Computed values

1. Sn2ZnMgO6 in Cm: rigid-ion Morse (force field) Voigt–Reuss–Hill shear modulus 36.58 GPa, Hill-averaged Young's modulus 96.79 GPa, ν (Hill average) 0.323, longitudinal wave velocity of the polycrystalline aggregate 4.887 km/s, vt (polycrystal) 2.499 km/s, ΘD (elastic) 364.1 K
2. Mn2CuAgP2 in Pmm2: LDA near-Fermi-level density of states (DOS, window half-width ≈ 0.2 eV) 0.373 states/eV per atom, largest single-site spin moment (m_max) 2.581 Bohr magnetons
3. HfTiVN3 in P3m1, +1.6% biaxial strain in the (11-20) plane, other dimensions held: PBE (remark: doubtful) near-Fermi-level density of states (DOS, window half-width ≈ 0.2 eV) 0.536 states/eV per atom, E_strained − E_unstrained 9.931 meV per atom, mean in-plane stress σ∥ (positive = tensile) 9.495 GPa
4. Sn8CuAg in C222: PBE (remark: doubtful: the k-mesh, or the interpolation on it, may be too coarse) unit-cell edge length a 6.658 Å, length of lattice vector b 11.72 Å
5. AlGa2As3 in P3m1, (0001) biaxial strain, ε = -2.25%: rSCAN (remark: doubtful) electron effective mass 0.25 m0
6. ordered PbSe0.5Te0.5 in R-3m: GFN1-xTB (tight binding) atomic volume 28 Å³/atom
7. ZnNa6Ge2 in C2/m: optB88-vdW formation energy per atom -0.2 eV/atom
8. lithium niobate-type zinc metagermanate: PBE reciprocal of the direction-averaged inverse hole effective mass 2.440 m0
9. OsNa2O4 in P-62m: MACE-MPA-0 (machine-learned potential) atomic volume 13 Å³/atom
10. ordered Cs0.5Na0.5Cl in Cmcm: PET-MAD-S 1.6 (machine-learned potential) atomic volume 31 Å³/atom
11. fcc nickel, uniaxially strained by +1.6% along [001]: SCAN near-Fermi-level density of states (DOS, window half-width ≈ 0.2 eV) 1.186 states/eV per atom, ⟨vF⟩ 3.620 10⁵ m/s, spin polarisation near the Fermi level -76.24 %, largest single-site spin moment (m_max) 0.765 Bohr magnetons, E_strained − E_unstrained 1.003 meV per atom, stress along the uniaxial loading direction (positive for tension) 2.835 GPa [experimental value: unstrained Ni (Fm-3m): ordered moment = 0.62 μB (for Ni, neutron scattering)]
12. ordered CdTe0.75Se0.25 in P-43m: r2SCAN (remark: doubtful) atomic volume 34 Å³/atom
13. MnCrO4 in Cmmm, under 10 GPa: LDA calculated band gap 0.0 eV
14. beta-bismuth(I) iodide: r2SCAN+D3(BJ) electron effective mass 0.20 m0 [experimental value: electron mass = 0.15 m_e (2.6e+18 carriers per cm³, in the basal plane, Shubnikov-de Haas cyclotron mass)]
15. wurtzite gallium(III) phosphide: PBE atomic volume 21 Å³/atom [experimental value: GaP (F-43m): volume = 20.24 Å³/atom (diffraction)]
16. Cu2NiCo in Pmm2: PET-OMat-S (machine-learned potential) formation energy per atom 0.1 eV/atom